Calculated properties

KEuSiS4 [P21]
functional: r2SCAN meta-GGA
calculated band gap E_g: 0.1 eV
observed: band gap 1.72 eV

CaGeO3 perovskite [Pnma]
functional: revPBE
second-order elastic constant C33: 276 GPa
second-order elastic constant C44: 104 GPa
second-order elastic constant C66: 123 GPa

YBCO (Ba2YCu3O7)
functional: vdW-DF3-opt2
mean atomic volume: 13 Å^3/atom
observed: volume 13.25 Å³/atom (diffraction)

CdSb-type ZnAs, structure relaxed at the r²SCAN level
functional: TASK
calculated band gap E_g: 1.0 eV
observed: band gap 0.9 eV (diffuse reflectance)

CsPbI2Br [No. 62], using the r2SCAN-rVV10 relaxed structure
functional: G0W0@HSE06
calculated smallest direct band-gap energy E_g,dir: 3.30 eV

CaB4O7 [No. 14]
functional: revPBE
ΔH_f: -2.5 eV/atom
observed: formation enthalpy -798.8 kcal/mol (single crystal, 298 K)

CaCuP2O7 [P21/c]
functional: r2SCAN0
ΔH_f: -2.5 eV/atom

LiGdF4 [I41/a]
functional: DFT (PBE)
mean atomic volume: 13 Å^3/atom

orthorhombic perovskite SmFeO3
functional: HSE06+D3
ΔH_f: -2.8 eV/atom
observed: formation enthalpy -2.809 eV/atom (298.15 K, solid-state electrochemical cells and DSC)

cesium thulium cadmium telluride (CsTmCdTe3) [No. 63]
functional: vdW-DF-cx
cell parameter a: 4.420 angstrom
lattice parameter b: 16.663 angstrom
lattice parameter c: 11.590 angstrom
observed: a = 4.457, b = 16.824, c = 11.696 Å (293 K, diffraction, on the paper's own axes)

zinc indium sulfide (Zn2In2S5) [No. 160]
functional: LAK
ΔH_f: -0.9 eV/atom

manganese boride (MnB4) [No. 14]
functional: optB88-vdW
mean atomic volume: 7 Å^3/atom
observed: MnB4 (C2/m): volume 7.33 Å³/atom (diffraction)

rutile CrO2
functional: PBE0
net magnetization: 0.7 μ_B/atom
observed: saturation moment per atom 0.69 μB (rutile)

rock-salt TiN [No. 225]
functional: DFT (PBE)
zone-center TO phonon frequency: 506 cm⁻¹

Sc-Pd compound ScPd [No. 221]
functional: r2SCAN+D3
cell parameter a: 3.273 angstrom
observed: a = 3.282 Å (CsCl type)

FeAl2O4 spinel
functional: r2SCAN+U
mean atomic volume: 10 Å^3/atom
observed: volume 9.69 Å³/atom (diffraction)

dolomite CaMg(CO3)2 [No. 148]
functional: MS2
cell parameter a: 4.808 angstrom
lattice parameter c: 15.984 angstrom
observed: a = 4.807, c = 16.002 Å (dolomite, 297 K)

rhombohedral CrBr3
functional: r2SCAN+rVV10
net magnetization: 0.8 μ_B/atom
observed: saturation moment per atom 0.75 μB (BiI3 type, saturation magnetization, easy axis c)

almandine (Fe3Al2Si3O12)
functional: PET-OMat, Reuss's bound at 300 K, on a structure that the potential relaxed and DFT didn't
bulk modulus B: 149 GPa
observed: bulk modulus 180.1 GPa (almandine, from measured single-crystal elastic constants)

chalcopyrite CdGeP2
functional: rVV10
calculated band gap E_g: 0.4 eV
observed: band gap 1.8 eV

Rb3Nb2AsSe11 [No. 9]
functional: HSE06 hybrid DFT
calculated smallest direct band-gap energy E_g,dir: 2.09 eV

CdI2-type CoBr2
functional: r2SCAN+rVV10
mean atomic volume: 24 Å^3/atom

C54 TiSi2 [Fddd]
functional: BLYP
mean atomic volume: 15 Å^3/atom
observed: volume 14.14 Å³/atom (diffraction)

ilmenite FeTiO3 [R-3]
functional: DFT-LDA
second-order elastic constant C33: 301 GPa
second-order elastic constant C44: 66.1 GPa
second-order elastic constant C66: 81.5 GPa